Simulation summary

PET-MAD-S 1.6 (machine-learned potential) gives HfZr2S6 in P-3m1 an atomic volume of 19 Å³ per atom.

PET-MAD-S 1.6 (machine-learned potential) predicts that Li2 P1 Sb1 Zn2 in P-4m2, No. 115 has a θD from elastic constants of 371.6 K.

PBE+D3(BJ) predicts that a sheet of Ga2SeS in P-3m1 (1 layer) has an energy of cleavage of 0.3 J/m2.

GGA-PBEsol predicts that the neutral Li interstitial in Fe2 O3 in R-3c, No. 167 (simulation box of 40 atoms) has a maximum host-atom displacement of 0.161 Å.

HSE predicts that an ultrathin sheet of Ge1 Sb2 Se2 Te2 in R3m, No. 160 (1L) (remark: doubtful) has an ionization potential (IP) of 5.9 eV.

Measurements on Mg1 O1 (Fm-3m) find a volume of 9.34 Å³/atom (diffraction). r²SCAN predicts that Mg1 O1 in Fm-3m, No. 225 has an atomic volume of 9 Å³ per atom.

MACE-MPA-0 (machine-learned potential) predicts that Hg substituting for In (next to 3 As and 1 P) in As1 Ga1 In1 P1 in P3m1, No. 156 (sublattice concentration 1/8) has a ΔE_sub of 0.8 eV.

optB86b-vdW gives the (001) surface of Fe1 Pd1 Si2 in P21, No. 4 (d_slab = 9.3 Å) (remark: doubtful) a work function of 4.8 eV.

GGA-PBE predicts that Al1 Co4 Ga3 in Im-3m, No. 229 has a calculated electronic band gap of 0.0 eV.

PBE+D3(BJ) gives a neutral I vacancy in Y2GeI2 in R-3m (35-atom cell, from the pure elements) (remark: doubtful) a defect formation energy of 3.3 eV.

PBE+D3 gives the (001) surface of Ge1 O4 Si1 in P21, No. 4 (d_slab = 21.1 Å) (remark: doubtful: it includes the strain energy of another functional's geometry) a surface energy σ of 1.5 J/m2.

As measured, bulk As1 Fe1 S1 (P21/c) has a band gap of 0.78 eV. GGA-PBE gives the (010) surface of As1 Fe1 S1 in P21/c, No. 14 (d_slab = 5.6 Å) (remark: doubtful) a calculated min. direct gap of 0.420 eV.